First-principles data

We ran Stillinger-Weber (force field) on monoclinic ZnHgSeTe [Cc] (remark: without LO-TO splitting) and found that its highest optical phonon frequency at Γ is 307 1/cm.
When hexagonal Cr3N [P6_322] (biaxial ε∥ = -1.5%, (0001) plane) is calculated with r2SCAN (remark: without LO-TO splitting), the highest optical phonon frequency at Γ is 701 1/cm.
We ran PBEsol on orthorhombic AlBNP [Pmm2] (biaxial ε∥ = -1%, (010) plane) (remark: without LO-TO splitting) and found that its highest optical phonon frequency at Γ is 811 1/cm.
When orthorhombic Ta2Zr2SiGe [Imma] is calculated with PBEsol (remark: without LO-TO splitting), the highest optical phonon frequency at Γ is 349 1/cm.
We ran HSE06+D3(BJ) on Hf3TeSe5 [P31m] (remark: without LO-TO splitting) and found that its highest optical phonon frequency at Γ is 228 1/cm.
When Ba2ScSbO6 [Fm-3m] (+1.5% biaxial strain in the (001) plane) is calculated with r2SCAN (remark: without LO-TO splitting), the highest optical phonon frequency at Γ is 731 1/cm.
We ran r2SCAN on monoclinic AuKRbAs [P2_1/m] (remark: without LO-TO splitting) and found that its highest optical phonon frequency at Γ is 207 1/cm.
When half-Heusler CuMgSb [F-43m] (same cell size and shape as MgRhSb) is calculated with r2SCAN (remark: without LO-TO splitting), the highest optical phonon frequency at Γ is 211 1/cm.
When delafossite CuYO2 [R-3m] (under uniaxial strain of +2% in the [11-20] direction, other dimensions fixed) is calculated with PBEsol (remark: without LO-TO splitting), the highest optical phonon frequency at Γ is 663 1/cm.
We ran r2SCAN on cubic HfCd6O8 [Fm-3m] (same cell size and shape as Ca6HfO8) (remark: without LO-TO splitting) and found that its highest optical phonon frequency at Γ is 590 1/cm.
When rhombohedral AlB4N5 [R3m] is calculated with PET-OMat-S+D3(BJ) (machine-learned potential) (remark: without LO-TO splitting), the highest optical phonon frequency at Γ is 1243 1/cm.
When orthorhombic CaMg3O4 [Pmmm] is calculated with r2SCAN (remark: without LO-TO splitting), the highest optical phonon frequency at Γ is 610 1/cm.
When monoclinic Sn2MoHfS8 [C2/m] (biaxial ε∥ = -0.75%, (010) plane) is calculated with PET-OMat-S (machine-learned potential) (remark: without LO-TO splitting), the highest optical phonon frequency at Γ is 326 1/cm.
We ran rVV10 on trigonal tin ditelluride [P-3m1] (remark: without LO-TO splitting) and found that its highest optical phonon frequency at Γ is 129 1/cm.
When hexagonal copper aluminum disulfide [P6_3/mmc] (ε_[11-20] = -1.2%, uniaxial) is calculated with GAM (remark: without LO-TO splitting), the highest optical phonon frequency at Γ is 467 1/cm. In experiments on unstrained CuAlS2 (I-42d), the highest zone-centre phonon is 446 cm⁻¹ (single crystal, 300 K, Raman scattering).
We ran r2SCAN on triclinic Ga3Sb3Te4Se2 [P-1] (remark: without LO-TO splitting) and found that its highest optical phonon frequency at Γ is 143 1/cm.
We ran rVV10 on NiTe [R-3m] (+2% uniaxial strain along [1-100]) (remark: without LO-TO splitting) and found that its highest optical phonon frequency at Γ is 228 1/cm.
We ran r2SCAN on tetragonal Cd2BeS2Se [I-4m2] (remark: without LO-TO splitting) and found that its highest optical phonon frequency at Γ is 504 1/cm.
We ran SevenNet-0+D3(BJ) (machine-learned potential) on tetragonal tantalum arsenide [I4_1md] (ε_[001] = +1%, uniaxial) (remark: without LO-TO splitting) and found that its highest optical phonon frequency at Γ is 227 1/cm. Measurements on unstrained TaAs (non-centrosymmetric body-centred tetragonal, I41md) find a highest zone-centre phonon of 260.9 cm⁻¹ (single crystal, 300 K, polarized Raman scattering).
When cubic Laves phase Co2Ti (biaxial ε∥ = +1%, (110) plane) is calculated with HSE12 (remark: without LO-TO splitting), the highest optical phonon frequency at Γ is 390 1/cm.
When tetragonal Zn8SeTe7 [P-4m2] is calculated with PET-OMat-S (machine-learned potential) (remark: without LO-TO splitting), the highest optical phonon frequency at Γ is 184 1/cm.
We ran HSE06 on MnNi2Al [Fm-3m] (remark: doubtful; without LO-TO splitting) and found that its highest optical phonon frequency at Γ is 304 1/cm.
We ran BEEF-vdW on β-SrBr2 [Fm-3m] (remark: without LO-TO splitting) and found that its highest optical phonon frequency at Γ is 108 1/cm.
When monoclinic CdKCs2F6 [C2/m] is calculated with HSE06 (remark: without LO-TO splitting), the highest optical phonon frequency at Γ is 404 1/cm.